GaCdInO4 [R3m], at a pressure of 7.5 GPa by DFT-PBEsol → atomic volume 12.2 A^3/atom
GaTaC2 [P63mc] by DFT-PBE → electron band mass 0.57 m_e
K2TeOF4 [Cmcm], at a pressure of 10 GPa by HSE06@PBE → calculated band-gap energy 6.19 eV
Ba2NbRuO6 [Fm-3m] by SevenNet-l3i5 (machine-learned potential) → formation energy per atom -2.34 eV per atom
ZrLi [Pm-3m] by MACE-MPA-0 (machine-learned potential) → Voigt–Reuss–Hill shear modulus 28.23 GPa, E_VRH 71.10 GPa, C11 68.15 GPa, C12 39.82 GPa, C44 44.66 GPa, isotropic Poisson ratio (VRH) 0.260
HfZrO4 [Cmmm] by DFT-PBEsol → calculated E_g^dir 3.677 eV
cubic lead zirconate, at a pressure of 8 GPa by CHGNet 0.3.0 (machine-learned potential) → atomic volume 14.3 A^3/atom; vs observed: PbZrO3 (Pbam) at ambient pressure: volume 14.27 Å³/atom (100 K, diffraction)
WMoN2 [P-3m1], under uniaxial strain of -1% in the [0001] direction by rSCAN → electronic DOS in a window of about ±0.2 eV centered on the Fermi energy 0.411 states/eV per atom, mean Fermi velocity ⟨v_F⟩ 7.698 10⁵ m/s
MnFe2Ni9 [P4/mmm] by PET-OMat-S (machine-learned potential) → atomic volume 11.1 A^3/atom
1T-iridium ditelluride by PET-OMat-S (machine-learned potential) → frequency of the lowest Γ-point optical mode (negative values denote imaginary frequencies) 114.8 cm^-1
InGaAl2O6 [R3], +2.4% axial strain along [0001] at fixed cross-section by DFT-PBEsol → electron band mass 0.29 m_e
Nb4C3Si [P63/mmc] by DFT-PBEsol → lattice parameter a 3.151 Å, unit-cell parameter c 22.88 Å, ρ_calc 7.355 g/cm3, average nearest-neighbor distance 2.251 Å, shortest C nearest-neighbour distance 2.162 Å, longest C bond length in the first coordination shell 2.243 Å